r2SCANh predicts that MgFe2O4 [Imma] has a spin moment per Fe atom of 3.93 μ_B. As measured, MgFe2O4 (spinel, Fd-3m) has an ordered moment of 2.48 μB (for Fe, Fe3+ on octahedral B site, 14 mol% Mg on A sites, neutron diffraction). r2SCAN+D4, with HSE06's ε∞ gives monoclinic bismuth iron molybdate a static ε_r of 25.6. hybrid DFT (HSE06) gives K2AgIn3Se6 [C2/c] a V/N of 31.1 Å³ per atom. Measurements on it find a volume of 29.69 Å³/atom (293 K, diffraction). DFT (PBE) predicts that rock-salt strontium oxide has a V/N of 17.5 Å³ per atom. As measured, SrO (Fm-3m) has a volume of 17.19 Å³/atom (298 K, diffraction). HSE06+D3 predicts that orthorhombic RbPSe6 [Pca21] has a V/N of 27.1 Å³ per atom. Measurements on it find a volume of 28.92 Å³/atom (293 K, diffraction). CAM-B3LYP predicts that γ-Si3N4 [Fd-3m] (on the r2SCAN structure) has a theoretical smallest direct gap of 8.08 eV. As measured, it has a band gap of 5.05 eV (γ, spinel). G0W0@r2SCAN predicts that cesium silver bismuth chloride double perovskite (after r2SCAN+rVV10 structural relaxation) has a theoretical band gap of 3.44 eV. In the lab, it shows a band gap of 2.8 eV (indirect). DFT (LDA) gives ZnS2 [Pa-3] a V/N of 16.5 Å³ per atom. DFT (LDA) gives zinc-blende CdTe [F-43m] (remark: without LO-TO splitting) a highest phonon wavenumber at q = 0 (without LO–TO splitting) of 148 cm^-1. When it is measured, the highest zone-centre phonon is 141 cm⁻¹ (Raman scattering). BEEF-vdW predicts that fangite (Tl3AsS4) has a V/N of 31.8 Å³ per atom. Measurements on it find a volume of 27.39 Å³/atom (diffraction). DFT (PBE) predicts that NbCo3 [P63mc] has a total magnetic moment per atom of 0.56 μB per atom. Experiment gives NbCo3 (C15, Fd-3m) a saturation moment per atom of 0.128 μB. HSE06+D3 predicts that Ta2AlC MAX phase [P63/mmc] (remark: without LO-TO splitting) has a highest phonon wavenumber at q = 0 (without LO–TO splitting) of 717 cm^-1. vdW-DF2 gives tetragonal intermetallic LuAu2 [I4/mmm] a V/N of 22.4 Å³ per atom. BLYP gives Gd3Ga5O12 garnet a V/N of 12.6 Å³ per atom. When it is measured, the volume is 11.87 Å³/atom (diffraction). CAM-B3LYP gives hexagonal perovskite Ba5Ta4O15 (r2SCAN-optimized structure) a theoretical band gap of 7.63 eV. As measured, it has a band gap of 3.98 eV (powder, UV-vis diffuse reflectance). revPBE predicts that fluorite cadmium fluoride has a V/N of 14.2 Å³ per atom. In experiments on it, the volume is 13.03 Å³/atom (diffraction). MS2 predicts that spinel nickel chromite [Fd-3m] has a spin moment per Ni atom of 1.56 μ_B and a spin moment per Cr atom of 2.34 μ_B. Experimentally, NiCr2O4 (Fddd) has an ordered moment of 1.83 μB (for Ni, 2 K, neutron powder diffraction) and an ordered moment of 1.49 μB (for Cr, 2 K, neutron powder diffraction). RPBE predicts that ZrIr [Pm-3m] has a total magnetic moment per atom of 0.00 μB per atom. DFT (PBE) gives trigonal EuCd2P2 (europium cadmium phosphide) [P-3m1] a total magnetic moment per atom of 1.40 μB per atom. In the lab, it shows a saturation moment per atom of 1.38 μB (trigonal CaAl2Si2-type, 1.8 K, magnetometry). hybrid DFT (HSE06) gives monoclinic AsSeI [P21/c] (remark: it relaxed far from the starting structure) a formation energy from the elements of -0.18 eV atom⁻¹. hybrid DFT (HSE06) predicts that alpha-Bi2O2(SeO3) has a theoretical band gap of 4.22 eV. LAK gives chalcopyrite AgFeSe2 (r2SCAN-optimized structure) a theoretical smallest direct gap of 1.18 eV. hybrid DFT (HSE06) predicts that trigonal cerium(III) oxide [P-3m1] has a theoretical smallest direct gap of 2.94 eV. Experimentally, it has a band gap of 2.4 eV. HSE06+D3 gives pyrite-type osmium diselenide a cell length a of 5.876 angstrom. Measurements on it find a = 5.945 Å (pyrite type). r2SCAN+D3 predicts that CdI2-type GeI2 [P-3m1] has a V/N of 35.9 Å³ per atom. Experiment gives GeI2 (P-6m2) a volume of 32.94 Å³/atom (diffraction). hybrid DFT (HSE06) predicts that bcc tantalum has a Debye temp. of 260 K. In the lab, it shows a Debye temperature of 240 K (bcc). HSEsol predicts that CsIO3 [R3m] has a V/N of 19.6 Å³ per atom. When CsIO3 (R3m) is measured, the volume is 20.37 Å³/atom (296 K, diffraction). hybrid DFT (HSE06) gives cubic perovskite thallium manganese chloride [Pm-3m] (remark: in its own antiferromagnetic order) a total magnetic moment per atom of 0.00 μB per atom. rev-vdW-DF2 predicts that zinc-blende InSb [F-43m] has an isotropic shear modulus of 19.2 GPa, an aggregate Young's modulus of 49.5 GPa, a ν (polycrystalline) of 0.286, a stiffness matrix element C11 of 55.5 GPa, a stiffness matrix element C12 of 30.2 GPa and a stiffness matrix element C13 of 30.2 GPa. When it is measured, the shear modulus is 22.1 GPa (isotropic average of measured elastic constants), the Young's modulus is 61.9 GPa (zincblende, isotropic polycrystal average), the Poisson's ratio is 0.298 (isotropic average of measured elastic constants), the C11 is 68.47 GPa (zincblende, 298 K) and the C12 is 36.45 GPa (zincblende). G0W0@r2SCAN with spin-orbit coupling predicts that crednerite (CuMnO2) (geometry: r2SCAN+U) has a theoretical band gap of 1.52 eV. B3LYP predicts that orthorhombic Ag8GeS6 [Pna21] (r2SCAN-optimized structure) has a theoretical band gap of 1.88 eV. As measured, it has a band gap of 1.39 eV (single crystal, photocurrent quantum yield spectra). hybrid DFT (HSE06) gives monoclinic NaCeP2Se6 [P21/c] a spin moment per Ce atom of 1.00 μ_B.